compound; symmetry; case; theory; remark; result; experiment
LaNiCuZn; R3m; on the lattice of YNiCuZn; r²SCAN; -; bulk resistivity at room temperature 26.9 μΩ cm; -
Sn3GeS2Se6; P3m1, #156; +0.8% biaxial strain in the (0001) plane; HSE06+D3(BJ); -; "calculated direct band gap 1.195 eV; strain energy 1.306 meV per atom; mean in-plane stress (negative in compression) 1.187 GPa"; -
MoP; P-6m2; +2.25% shear strain between [11-20] and [1-100]; HSE; without LO-TO splitting; highest Γ-point phonon frequency 425 1/cm; unstrained MoP (P-6m2): highest zone-centre phonon 409 cm⁻¹ (single crystal, Raman at room temperature)
Mg2NiAl3; P63/mmc, #194; -; GGA-PBEsol; -; "lowest zone-center optical phonon frequency (negative if imaginary) 115.2 1/cm; phonon-limited basal-plane resistivity at 300 K 10.37 μΩ cm; ρph(300 K) along c 14.94 μΩ cm; electron-phonon interaction constant lambda 0.295; electronic MFP λe (T = 300 K) 13.08 nm"; -
AgSr2LaSe4; P2/m, #10; on the lattice of NaSr2LaSe4; HISS; -; calculated bandgap energy 2.23 eV; -
Mg2InPN4; Pmn21; -; HSE; -; calculated bandgap energy 3.22 eV; -
CeCuGe; P63/mmc, #194; -0.8% biaxial strain in the (0001) plane; PET-OMat-S (machine-learned potential); -; "strain energy 0.923 meV per atom; mean in-plane stress (negative in compression) -0.879 GPa"; -
TaVIr2O8; Immm, #71; +1% biaxial strain in the (001) plane; N12; -; "electronic density of states near the Fermi level (within about 0.4 eV) 0.505 states/eV per atom; largest single-site spin moment (m_max) 0.000 Bohr magnetons; strain energy 4.139 meV per atom; mean in-plane stress (negative in compression) 6.585 GPa"; -
Y4Se5S; P-1; -; r²SCAN; without LO-TO splitting; highest Γ-point phonon frequency 260 1/cm; -
CsLi2BiBr6; R-3, #148; +1% biaxial strain in the (10-10) plane; MS1; -; calculated bandgap energy 3.67 eV; -
Ga2AlN2P; P3m1, #156; -; HSE; -; electronic density of states near the Fermi level (within about 0.4 eV) 0.036 states/eV per atom; -
H4SnNCl3; R3; -; mTASK; -; calculated direct band gap 4.186 eV; -
WInO4; P21/c, #14; -2.4% uniaxial strain along [100]; r²SCAN; -; lowest zone-center optical phonon frequency (negative if imaginary) 88.80 1/cm; -
Ba2AuCu; Fm-3m, #225; on the lattice of Ca2AuCu; HSE; without LO-TO splitting; highest Γ-point phonon frequency 136 1/cm; -
LaGaSe2; Pmn21, #31; -; GGA-PBEsol; -; volume 23.9 A^3/atom; -
MgCuZn2Se4; I-42m, #121; -; GGA-PBEsol; -; volume 22.6 A^3/atom; -
WV4; P-1, #2; -; PET-OMat-S (machine-learned potential); -; volume 14.0 A^3/atom; -
TaWMo2N4; P-3m1, #164; at 3 GPa; HSE; -; calculated bandgap energy 0.00 eV; -
MgZn2As2; P-3m1, #164; -; r²SCAN; without LO-TO splitting; highest Γ-point phonon frequency 240 1/cm; -
Ti6TeSe3; Amm2, #38; -; rMS-RPBEl; -; electronic density of states near the Fermi level (within about 0.4 eV) 0.610 states/eV per atom; -
K3F2Br; Immm, #71; +4.5% uniaxial strain along [100]; GGA-PBEsol; -; volume 25.4 A^3/atom; -
SrAu2InSn; Imm2, #44; -; HSE; -; electronic density of states near the Fermi level (within about 0.2 eV) 0.403 states/eV per atom; -
LaAgZnGa2; I-4m2, #119; -; OFR2; -; volume 19.7 A^3/atom; -
YAgS2; P-421m, #113; -; GGA-PBEsol; -; volume 21.0 A^3/atom; -
Ge5SSe2Te2; R3m, #160; +2% biaxial strain in the (0001) plane, other dimensions held; PET-OMat-S (machine-learned potential); -; lowest zone-center optical phonon frequency (negative if imaginary) 29.51 1/cm; -
CoPS4; C2/m, #12; -; r²SCAN+rVV10; -; "volumetric mass density 3.514 g/cc; mean nearest-neighbour distance 2.219 Å; unit-cell parameter a 11.49 Å; b lattice parameter 3.248 Å; unit-cell parameter c 5.615 Å; β angle of the conventional unit cell 100.3 deg"; -
In5AsSb4; I-4m2, #119; -; PET-OMAD-S (machine-learned potential); -; volume 33.3 A^3/atom; -
Rb2YBiTe4; P2/m, #10; -; r²SCAN; -; static relative permittivity 19.5; -
HfAuCu4; F-43m, #216; -; GGA-PBEsol; -; "Poisson's ratio (Voigt–Reuss–Hill average) 0.307; vL (polycrystal) 4.666 km/s; transverse sound velocity vt of the polycrystalline aggregate 2.462 km/s; θD from elastic constants 344.7 K"; -
silica; C2, #5; -1.6% biaxial strain in the (010) plane; non-SCC DFTB (tight binding); -; lowest zone-center optical phonon frequency (negative if imaginary) 46.82 1/cm; -
Pb2TiNbO6; P4/mmm, #123; -1% biaxial strain in the (001) plane; SCAN+rVV10; -; volume 12.5 A^3/atom; -
cubic perovskite strontium metasilicate; -; -2.4% uniaxial strain along [110], other dimensions held; RS-DDH; -; calculated direct band gap 6.360 eV; -